| compound | symmetry | system | method | remark | result | experimental value |
|---|---|---|---|---|---|---|
| SRO327 | I4/mmm | -4.5% uniaxial strain along [110] | PBEsol | - | density of states within about 0.4 eV of the Fermi level 0.533 states/eV per atom; spin polarisation near the Fermi level 3.29 %; uniaxial stress, positive in tension -6.580 GPa | - |
| ordered Sn0.5Ge0.25Si0.25 | Cm | - | MS2 | doubtful: it includes the strain energy of another functional's geometry | formation energy 0.22 eV per atom | - |
| GaVC2 | P3m1 | +1.5% uniaxial strain along [0001] | r2SCAN | doubtful: it relaxed to a cell whose proportions differ from the given one's by over 8% | density of states within about 0.2 eV of the Fermi level 0.226 states/eV per atom; energy relative to the unstrained cell 0.854 meV/atom; uniaxial stress, positive in tension 1.531 GPa | - |
| Ti5Se4 | I4/m | +1.5% biaxial strain in the (001) plane | LDA | - | density of states within about 0.2 eV of the Fermi level 0.793 states/eV per atom | - |
| hafnium germanate | P2_1/m | - | PBE | - | lowest optical phonon at the zone centre (negative if imaginary) 36.19 cm⁻¹; mean electronic relative permittivity 4.301; long-wavelength refractive index (mean over directions) 2.074 | - |
| Mo2Re2TaP5 | Amm2 | - | PBE | - | density of states within about 0.2 eV of the Fermi level 0.516 states/eV per atom | - |
| WSSe | P-3m1 | -0.75% uniaxial strain along [11-20] | B3LYP | - | calculated band gap 1.71 eV | WSSe (P3m1): optical gap = 1.9 eV (film, 1 layer, 0 K, photoluminescence) |
| NbTiO4 | Pca2_1 | - | MACE-MPA-0 (machine-learned potential) | - | volume 11.9 Å³ per atom | - |
| Mn2STe | R-3m | - | PBE | not the ground state | volume 19.3 Å³ per atom | - |
| ordered Sn0.5Ge0.5O | P4mm | - | LDA | - | hole mass (harmonic mean over directions) 1.070 m_e | - |
| Pb2HfZrO6 | P4/mmm | - | PBE | - | volume 14.5 Å³ per atom | - |
| Mn3LiNaO7 | Fmmm | - | PBE+U | - | calculated gap between filled and empty bands at the mesh's k-points, which can be wider than the band gap (0 if under 0.1 eV) 0.95 eV | - |
| ordered K0.5Li0.5BiO3 | R3 | - | PBEsol | - | density 6.792 g/cm³; mean distance to the nearest neighbour 2.146 Å; lattice constant a 5.735 Å; lattice constant c 14.42 Å; mean distance from the Bi site to its first shell of neighbours 2.121 Å | - |
| Cd2AsI | P3m1 | - | r²SCAN+D3(BJ) | doubtful: it includes the strain energy of another functional's geometry | formation energy -0.39 eV per atom | - |
| ordered Mg0.4Zn0.6O | I-4m2 | at 12 GPa | r2SCAN | - | calculated smallest direct gap 2.221 eV | Mg0.4Zn0.6O (alloy, wurtzite, P63mc): optical gap = 4.35 eV (film, 298 K, approximate, excitonic absorption edge, barrier layers, optical transmittance) |
| 1T-PtS2 | P-3m1 | - | vdW-DF-C09 | doubtful: it relaxed to a cell whose proportions differ from the given one's by over 8% | volume 17.1 Å³ per atom | volume = 18.26 Å³/atom (diffraction) |